PET-OMAD-S (machine-learned potential) run on rock-salt ZnO [Fm-3m] finished: volume = 9.7 A^3/atom [measured: ZnO (P63mc): volume = 11.90 Å³/atom (293 K, diffraction)]
PBEsol run on MgZnO2 [P4/mmm], +1.2% biaxial strain in the (001) plane finished: volume = 9.7 A^3/atom